Calculated properties

Cd2Hg2S3Se [R3m] / GGA-PBE / volume: 27 Å³/atom
Li2TaNbO6 [C2/m] / MACE-MPA-0+D3(BJ) (machine-learned potential) / energy of formation: -2.7 eV/atom
Sn3Ge2Si [Imm2] / PBE+SOC (remark: doubtful: so small a gap may close between the k-points) / theoretical band gap: 0.0 eV
CaCdAsCl [P-6m2] / GGA-PBE (remark: doubtful: it includes the strain energy of another functional's geometry) / energy of formation: -1.1 eV/atom
MgSnN2 [R3m], on the lattice of MgGeN2 / GGA-PBE / mean distance to the nearest neighbour: 1.971 Å / mean distance from the Sn site to its first shell of neighbours: 1.949 Å
Ti5V3Si8 [Cmmm], +3% uniaxial strain along [001], other dimensions held / GGA-PBEsol / density of states within about 0.4 eV of the Fermi level: 0.733 states/eV per atom / energy relative to the unstrained cell: 8.608 meV/atom / uniaxial stress, positive in tension: 6.545 GPa
CuScSiO4 [I2_12_12_1], at 3 GPa / GGA-PBEsol / theoretical band gap: 1.3 eV
ditungsten carbide [Pbcn] / PW91 / density of states within about 0.4 eV of the Fermi level: 0.495 states/eV per atom
NiAs-type nickel bismuthide / GGA-PBEsol / density of states within about 0.2 eV of the Fermi level: 0.631 states/eV per atom
lithium metathiogermanate [Cc], +2.25% shear strain between [001] and [010] / GGA-PBE / energy relative to the unstrained cell: 0.762 meV/atom / shear stress: 0.522 GPa
Na2TaNbO6 [P4/m], +2% biaxial strain in the (001) plane / GGA-PBE (remark: doubtful) / mean electron mass: 0.42 m_e
SnGe2SiO8 [P3m1] / GGA-PBEsol / volume: 22 Å³/atom
cubic BaNbO3, -3% biaxial strain in the (001) plane / GGA-PBE / theoretical band gap: 0.0 eV
InAlO3 [R3m] / SevenNet-0 (machine-learned potential) / elastic constant C44: 91.36 GPa / Poisson's ratio (Hill average): 0.312 / longitudinal speed of sound in a polycrystal: 7.086 km/s / transverse speed of sound in a polycrystal: 3.705 km/s / elastic Debye temperature: 550.6 K
Co3NiSi8 [C2/m], +1% uniaxial strain along [100] / GGA-PBE / longest distance from Si to its first shell of neighbours: 2.360 Å / mean transverse strain: -0.267 %
theta-TaN [P-6m2], -3% biaxial strain in the (0001) plane / LAK / volume: 11 Å³/atom; vs lab value: unstrained TaN (P-6m2): volume = 10.78 Å³/atom (diffraction)
Na5LiSe6 [P-62m] / r2SCAN+rVV10 / density of states within about 0.4 eV of the Fermi level: 0.179 states/eV per atom
Cu2Cr2PAs [P4mm] / GGA-PBEsol / volume: 13 Å³/atom
zinc-blende tin carbide [F-43m] / GW (G0W0@PBE) / theoretical band gap: 1.1 eV
PbSrTi2O6 [Pmm2] / GGA-PBE (remark: doubtful) / mean electron mass: 0.95 m_e
Ba2HfNbO6 [P4/mmm] / MACE-MPA-0 (machine-learned potential) / elastic constant C44: 67.99 GPa
TaNb3W4Mo4 [Cm], +1.5% uniaxial strain along [100] / SevenNet-0 (machine-learned potential) / energy relative to the unstrained cell: 0.949 meV/atom / uniaxial stress, positive in tension: 1.190 GPa
SrBi3 [Pm-3m] / DFT-LDA / volume: 30 Å³/atom
Cs2Fe3ZrF12 [R-3m] / PET-OMat-S (machine-learned potential) / shear modulus (Hill average): 15.90 GPa / Young's modulus (Hill average): 40.74 GPa / elastic constant C11: 52.71 GPa / elastic constant C12: 24.66 GPa / elastic constant C13: 17.28 GPa / elastic constant C33: 55.92 GPa